DFT results

Task: estimate the HSE result for Hf2NiSi2 [C2/m].
Answer: volume 15.5 Å3/atom

Q: What does r²SCAN give for Mo₃Hf₂N₄ [P-3m1, No. 164]?
A: The volume is 11.5 Å3/atom.

Q: What does PET-OMAD-S+D3(BJ) (machine-learned potential) give for GaAlTe2 [P-6m2]?
A: The volume is 28.2 Å3/atom.

Task: estimate the GGA-PBEsol result for Co₃Si [Cmcm, No. 63].
Answer: volume 10.3 Å3/atom

Task: estimate the GGA-PBEsol result for ordered Mg₀.₁₂₅Cd₀.₅Zn₀.₃₇₅S [P3m1, No. 156] (-1.6% uniaxial strain along [0001]).
Answer: volume 22.2 Å3/atom

Task: estimate the PET-MAD-S 1.6 (machine-learned potential) result for Zn₅Pb₃S₆Se₂ [P3m1, No. 156].
Answer: volume 25.0 Å3/atom

Task: estimate the vdW-DF-C09 result for cubic ZrBaO₃ [Pm-3m, No. 221] (-2% biaxial strain in the (110) plane).
Answer: volume 14.3 Å3/atom
Measurements on unstrained ZrBaO3 (Pm-3m) find a volume of 14.73 Å³/atom (diffraction).

Task: estimate the SOGGA result for Nb5Mo3 [P4/mmm] (-1.6% uniaxial strain along [001]).
Answer: volume 16.3 Å3/atom

Q: What does MACE-MPA-0 (machine-learned potential) give for RhSc₂Lu₄O₁₂ [P1, No. 1]?
A: The volume is 12.4 Å3/atom.

Q: What does GGA-PBEsol give for ordered Si₀.₅Sn₀.₅ [Cm, No. 8] (-1% biaxial strain in the (001) plane)?
A: The volume is 28.7 Å3/atom.

Q: What does r²SCAN give for TaTi₅ [P-62m, No. 189] (-1.2% uniaxial strain along [0001])?
A: The volume is 17.4 Å3/atom.

Task: estimate the r²SCAN result for rutile VO₂.
Answer: volume 9.8 Å3/atom
Measurements on VO2 (P42/mnm) find a volume of 9.77 Å³/atom (diffraction).